Computed values

When MnVO4 in Cmcm, #63 is calculated with MACE-MPA-0 (machine-learned potential) (remark: doubtful: it relaxed to a cell whose proportions differ from the given one's by over 8%), the volume is 12.9 Å3/atom.

We ran LDA on YAlB2N4 in P-6m2, #187 and found that its near-Fermi-level density of states (DOS, window half-width ≈ 0.2 eV) is 0.244 states/eV per atom.

When Co2PtAl2 in I4/mmm, #139 is calculated with LAK, the magnetic moment is 0.61 μ_B/atom.

When ordered Hf0.4Zr0.6Se2 in C2/m, #12 is calculated with SevenNet-l3i5 (machine-learned potential) (remark: doubtful: it relaxed to a cell whose proportions differ from the given one's by over 8%), the frequency of the lowest Γ-point optical mode (negative values denote imaginary frequencies) is 41.42 cm^-1.

We ran PBE on Sc2YN3 in Immm, #71 and found that its formation energy per atom is -1.80 eV atom⁻¹.

We ran rigid-ion Morse (force field) on pyrophanite (MnTiO3) in R-3, #148 (-4.5% biaxial strain in the (0001) plane, other dimensions held) and found that its ΔE vs. the undeformed cell is 64.74 meV atom⁻¹ and its ⟨σ_∥⟩ (tension positive) is -22.66 GPa.

We ran optB88-vdW on MnPtAl4 in I4/mmm, #139 and found that its near-Fermi-level density of states (DOS, window half-width ≈ 0.2 eV) is 0.398 states/eV per atom.

We ran revPBE on B4Ge in R-3m, #166 and found that its formation energy per atom is 0.32 eV atom⁻¹.

When wurtzite AlN in P63mc (at 3 GPa) is calculated with PBE (remark: without LO-TO splitting), the maximum zone-center phonon frequency (no LO-TO splitting) is 717 cm^-1. Experiment gives AlN (F-43m) a highest zone-centre phonon of 646 cm⁻¹ (film, infrared spectroscopic ellipsometry).

When Sr2HfTiO6 in C2/m, #12 is calculated with LDA (remark: without LO-TO splitting), the maximum zone-center phonon frequency (no LO-TO splitting) is 852 cm^-1.

We ran PBEsol on ordered Hf0.5Ti0.5O2 in Cm, #8 and found that its calculated E_g^dir is 3.216 eV.

When BeSnCTe in I2_12_12_1, #24 (at 1.5 GPa) is calculated with r2SCAN, the volume is 19.1 Å3/atom.

When In2TeSe in R3m is calculated with PBE+D3(BJ), the volume is 32.1 Å3/atom.

When In3Cu5O4 in C2, #5 (+2.25% biaxial strain in the (100) plane, other dimensions held) is calculated with PBE, the nearest-neighbor distance averaged over all atoms is 1.991 Å, the minimum first-shell distance around Cu is 1.845 Å and the maximum first-shell Cu–neighbour separation r_max is 1.862 Å.

When Fe3AuAlB7 in Pm is calculated with PBEsol, the magnetic moment is 0.01 μ_B/atom.

We ran PBE on Ba2TiSnO6 in P4/mmm, #123 and found that its bulk modulus B_0 is 147 GPa.

When HfZrSnS6 in P3m1 is calculated with r2SCAN+D3(BJ), the ρ is 4.740 g cm⁻³, the nearest-neighbor distance averaged over all atoms is 2.555 Å, the a-axis lattice constant is 3.650 Å, the c-axis length is 17.64 Å and the average S-site bond length (3 nearest neighbors) is 2.555 Å.

We ran PBEsol on Fe2CoPd2 in I4mm, #107 and found that its calculated energy band gap is 0.00 eV.

We ran PBE on ScCo6As4 in P-6m2, #187 and found that its volume is 13.0 Å3/atom.

When MgYAuPb in F-43m, #216 (+2% biaxial strain in the (001) plane) is calculated with PBE, the ρ is 8.937 g cm⁻³, the nearest-neighbor distance averaged over all atoms is 3.150 Å, the minimum first-shell distance around Y is 3.150 Å, the maximum first-shell Y–neighbour separation r_max is 3.150 Å and the strain perpendicular to the (001) plane is -2.184 %.

We ran WC on Mn3SnC in Pm-3m, #221 and found that its near-Fermi-level density of states (DOS, window half-width ≈ 0.2 eV) is 0.733 states/eV per atom, its spin polarization near the Fermi level is -39.32 % and its max. atomic spin moment m_s is 0.987 Bohr magnetons. In experiments on it, the ordered moment is 2.5 μB (cubic antiperovskite, for Mn, 6 K, neutron powder diffraction).

When beta-FeB in Pnma, #62 (+2.4% biaxial strain in the (001) plane, other dimensions held) is calculated with PBE, the near-Fermi-level density of states (DOS, window half-width ≈ 0.2 eV) is 0.839 states/eV per atom, the spin polarization near the Fermi level is -64.66 %, the max. atomic spin moment m_s is 1.304 Bohr magnetons and the ⟨σ_∥⟩ (tension positive) is 13.98 GPa. As measured, unstrained FeB (Pnma) has an ordered moment of 1.1 μB (for Fe, 4 K, magnetisation).

We ran SevenNet-l3i5 (machine-learned potential) on ordered NiGe0.25Si0.75 in R3, #146 and found that its C44 is 24.91 GPa, its Hill-averaged Poisson ratio is 0.416, its isotropic aggregate V_P is 5.447 km/s, its transverse wave speed c_T in a polycrystalline solid is 2.070 km/s and its Debye characteristic temperature from elastic data is 306.1 K.

When InAlB2N4 in P3m1, #156 is calculated with PBE+D3(BJ), the ρ is 4.252 g cm⁻³, the nearest-neighbor distance averaged over all atoms is 1.803 Å, the a-axis lattice constant is 2.650 Å, the c-axis length is 14.10 Å and the average In-site bond length (3 nearest neighbors) is 2.413 Å.